Computed values

In2P2S2Te5Se (space group P1), +1% uniaxial strain along [010] | DFT (r2SCAN) | lattice constant a: 6.657 Å | lattice constant b: 6.861 Å | mass per unit volume: 4.516 g/cm3 | mean nearest-neighbor separation: 2.330 Å | shortest center-to-vertex distance in the S coordination polyhedron: 2.049 Å | longest S bond length in the first coordination shell: 2.051 Å
ScIn2AlN4 (space group Cmmm), at 1.5 GPa | hybrid DFT (HSE06) | lattice constant a: 6.317 Å | lattice constant b: 8.914 Å | c lattice constant: 3.174 Å | mass per unit volume: 6.646 g/cm3 | mean nearest-neighbor separation: 2.179 Å | shortest center-to-vertex distance in the N coordination polyhedron: 2.097 Å
Sn1 V2 (space group I4/mmm) | DFT (r2SCAN) | lattice constant a: 3.253 Å | c lattice constant: 8.882 Å | mass per unit volume: 7.793 g/cm3 | mean nearest-neighbor separation: 2.640 Å | shortest center-to-vertex distance in the V coordination polyhedron: 2.566 Å | longest V bond length in the first coordination shell: 2.832 Å
Ga1 S1 Se1 Tl1 (space group P6_3mc), ε_biax = +2.4% in the (0001) plane | rVV10 | lattice constant a: 4.017 Å | c lattice constant: 15.96 Å | mass per unit volume: 5.737 g/cm3 | mean nearest-neighbor separation: 2.600 Å | shortest center-to-vertex distance in the Tl coordination polyhedron: 2.694 Å | longest Tl bond length in the first coordination shell: 2.738 Å
chalcopyrite CuGaSe2 (space group I-42d) | DFT (r2SCAN) | lattice constant a: 5.608 Å | c lattice constant: 11.10 Å | mass per unit volume: 5.542 g/cm3 | mean nearest-neighbor separation: 2.414 Å | shortest center-to-vertex distance in the Ga coordination polyhedron: 2.432 Å | longest Ga bond length in the first coordination shell: 2.432 Å; vs expt.: a = 5.618, c = 11.01 Å (chalcopyrite, 298 K), density 5.56 g/cm³ (chalcopyrite)
Ti5Rh3 (space group P4/mmm) | DFT (r2SCAN) | lattice constant a: 3.071 Å | c lattice constant: 12.83 Å | mass per unit volume: 7.523 g/cm3 | mean nearest-neighbor separation: 2.675 Å
C1 Ge3 Si2 (space group I-4m2), at p = 5 GPa | DFT (r2SCAN) | lattice constant a: 3.640 Å | c lattice constant: 15.60 Å | mass per unit volume: 4.596 g/cm3 | mean nearest-neighbor separation: 2.204 Å | shortest center-to-vertex distance in the Si coordination polyhedron: 2.306 Å | longest Si bond length in the first coordination shell: 2.315 Å
In2Ga2PSb3 (space group Cm), at 3 GPa | DFT (r2SCAN) | lattice constant a: 14.24 Å | lattice constant b: 4.298 Å | c lattice constant: 7.446 Å | mass per unit volume: 5.665 g/cm3 | mean nearest-neighbor separation: 2.524 Å | shortest center-to-vertex distance in the Ga coordination polyhedron: 2.338 Å
BaCa2PSb (space group P4mm) | DFT (r2SCAN) | lattice constant a: 5.230 Å | c lattice constant: 7.008 Å | mass per unit volume: 3.207 g/cm3 | mean nearest-neighbor separation: 2.922 Å | average bond length from Sb to its 4 closest atoms: 3.252 Å
Hf2 Mo1 Si6 (space group C222) | DFT (r2SCAN) | lattice constant a: 4.801 Å | lattice constant b: 8.461 Å | c lattice constant: 6.657 Å | mass per unit volume: 7.632 g/cm3 | mean nearest-neighbor separation: 2.577 Å
CaFeOS (space group P21), -1.2% biaxial strain in the (100) plane | hybrid DFT (HSE06) | lattice constant a: 3.803 Å | lattice constant b: 5.696 Å | c lattice constant: 6.757 Å | mass per unit volume: 3.396 g/cm3 | mean nearest-neighbor separation: 2.137 Å | shortest center-to-vertex distance in the Ca coordination polyhedron: 2.301 Å
ordered Mg0.6Zn0.4O (space group R-3m) | DFT (r2SCAN) | lattice constant a: 2.994 Å | c lattice constant: 36.53 Å | mass per unit volume: 4.984 g/cm3 | mean nearest-neighbor separation: 2.104 Å
MgZrCo (space group Cmcm), at 6 GPa | DFT (r2SCAN) | lattice constant a: 3.101 Å | lattice constant b: 16.74 Å | c lattice constant: 3.966 Å | mass per unit volume: 5.628 g/cm3 | mean nearest-neighbor separation: 2.550 Å | shortest center-to-vertex distance in the Mg coordination polyhedron: 2.542 Å
La3 P2 (space group C2/m) | DFT (r2SCAN) | lattice constant a: 7.343 Å | lattice constant b: 4.238 Å | c lattice constant: 10.41 Å | mass per unit volume: 4.905 g/cm3 | mean nearest-neighbor separation: 2.931 Å | average bond length from P to its 6 closest atoms: 2.971 Å
1T-PtSe2 (space group P-3m1) | r²SCAN+D3(BJ) | lattice constant a: 3.730 Å | c lattice constant: 5.227 Å | mass per unit volume: 9.307 g/cm3 | mean nearest-neighbor separation: 2.513 Å | shortest center-to-vertex distance in the Pt coordination polyhedron: 2.513 Å | longest Pt bond length in the first coordination shell: 2.513 Å; vs expt.: a = 3.732, c = 5.072 Å (CdI2 type), density 9.53 g/cm³
La2 O1 (space group P4/mmm) | DFT-PBEsol | lattice constant a: 3.613 Å | c lattice constant: 5.062 Å | mass per unit volume: 7.383 g/cm3 | mean nearest-neighbor separation: 2.539 Å
Mg1 S1 Te3 Zn3 (space group Pm) | hybrid DFT (HSE06) | lattice constant a: 7.371 Å | lattice constant b: 4.260 Å | c lattice constant: 7.437 Å | mass per unit volume: 4.781 g/cm3 | mean nearest-neighbor separation: 2.530 Å | β (conventional cell): 109.1 deg
Ga2 Pd1 Pt1 Ti2 (space group P-6m2), at p = 16 GPa | DFT-PBEsol | lattice constant a: 4.286 Å | c lattice constant: 5.164 Å | mass per unit volume: 10.85 g/cm3 | mean nearest-neighbor separation: 2.509 Å | shortest center-to-vertex distance in the Ti coordination polyhedron: 2.578 Å | longest Ti bond length in the first coordination shell: 2.792 Å
Al1 Ga3 P2 Sb2 (space group P3m1) | DFT-PBEsol | lattice constant a: 4.076 Å | c lattice constant: 13.51 Å | mass per unit volume: 4.627 g/cm3 | mean nearest-neighbor separation: 2.442 Å
Pb3 S4 Se1 Sn2 (space group R3m), ε_biax = +0.8% in the (0001) plane | DFT (r2SCAN) | lattice constant a: 4.236 Å | mass per unit volume: 6.676 g/cm3 | mean nearest-neighbor separation: 2.961 Å | shortest center-to-vertex distance in the S coordination polyhedron: 2.928 Å | longest S bond length in the first coordination shell: 2.997 Å | relative change in the (0001) interplanar spacing: -0.673 %
Ti2CuPd5 (space group I4/mmm), -2.4% biaxial strain in the (001) plane | DFT (r2SCAN) | lattice constant a: 5.414 Å | c lattice constant: 7.745 Å | mass per unit volume: 10.11 g/cm3 | mean nearest-neighbor separation: 2.707 Å | shortest center-to-vertex distance in the Pd coordination polyhedron: 2.707 Å | longest Pd bond length in the first coordination shell: 2.723 Å
1T-TaSe2 (space group P-3m1), ε_[1-100] = +2%, uniaxial | r²SCAN+D3(BJ) | lattice constant a: 3.531 Å | c lattice constant: 6.253 Å | mass per unit volume: 8.435 g/cm3 | mean nearest-neighbor separation: 2.592 Å | shortest center-to-vertex distance in the Ta coordination polyhedron: 2.592 Å | longest Ta bond length in the first coordination shell: 2.602 Å; vs expt.: unstrained TaSe2 (1T, P-3m1): density 8.569 g/cm³; unstrained TaSe2 (P-3m1): a = 3.47, c = 6.256 Å (3 K, neutron powder diffraction)
Cd1 Pb4 Sn1 Te6 (space group P-3m1) | hybrid DFT (HSE06) | lattice constant a: 4.537 Å | c lattice constant: 22.21 Å | mass per unit volume: 7.656 g/cm3 | mean nearest-neighbor separation: 3.185 Å
Ag2 Cd1 S3 Si1 Te1 (space group Cm) | hybrid DFT (HSE06) | lattice constant a: 8.254 Å | lattice constant b: 7.975 Å | c lattice constant: 7.174 Å | mass per unit volume: 4.910 g/cm3 | mean nearest-neighbor separation: 2.346 Å | β (conventional cell): 123.8 deg
Ta2VB4 (space group Immm) | DFT (r2SCAN) | lattice constant a: 3.080 Å | lattice constant b: 3.226 Å | c lattice constant: 13.82 Å | mass per unit volume: 11.03 g/cm3 | mean nearest-neighbor separation: 2.009 Å
hexagonal CdSe, ε_[11-20] = -0.75%, uniaxial | DFT (r2SCAN) | lattice constant a: 4.344 Å | c lattice constant: 7.090 Å | mass per unit volume: 5.517 g/cm3 | mean nearest-neighbor separation: 2.652 Å | shortest center-to-vertex distance in the Se coordination polyhedron: 2.652 Å | longest Se bond length in the first coordination shell: 2.659 Å; vs expt.: unstrained CdSe (cadmoselite, wurtzite type, P63mc): density 5.66 g/cm³ (X-ray density); unstrained CdSe (hexagonal, P63mc): a = 4.3, c = 7.02 Å (single crystal)
Au1 Na3 Se2 (space group R-3c) | DFT (r2SCAN) | lattice constant a: 7.874 Å | c lattice constant: 17.29 Å | mass per unit volume: 4.549 g/cm3 | mean nearest-neighbor separation: 2.700 Å
Ba1 O6 Ta2 (space group P-31m) | DFT (r2SCAN) | lattice constant a: 5.351 Å | c lattice constant: 5.681 Å | mass per unit volume: 7.016 g/cm3 | mean nearest-neighbor separation: 2.070 Å | shortest center-to-vertex distance in the Ta coordination polyhedron: 1.988 Å | longest Ta bond length in the first coordination shell: 1.988 Å; vs expt.: Ba1 O6 Ta2 (hexagonal, P6/mmm): density 7.65 g/cm³ (experimental density)
Ba2 Si1 Sn1 Zn2 (space group P-6m2) | DFT (r2SCAN) | lattice constant a: 4.525 Å | c lattice constant: 9.948 Å | mass per unit volume: 5.197 g/cm3 | mean nearest-neighbor separation: 2.919 Å
SrZnInCd2 (space group C2) | DFT (r2SCAN) | lattice constant a: 6.490 Å | lattice constant b: 11.97 Å | c lattice constant: 4.568 Å | mass per unit volume: 6.520 g/cm3 | mean nearest-neighbor separation: 2.850 Å | average bond length from Cd to its 4 closest atoms: 2.846 Å
AuGeAs2 (space group C2/m), +1.5% biaxial strain in the (010) plane | DFT-PBEsol | lattice constant a: 11.38 Å | lattice constant b: 3.637 Å | c lattice constant: 4.060 Å | mass per unit volume: 8.783 g/cm3 | mean nearest-neighbor separation: 2.560 Å | shortest center-to-vertex distance in the Ge coordination polyhedron: 2.725 Å
V4NiGaC2 (space group P-6m2) | DFT (r2SCAN) | lattice constant a: 2.879 Å | c lattice constant: 12.55 Å | mass per unit volume: 6.568 g/cm3 | mean nearest-neighbor separation: 2.157 Å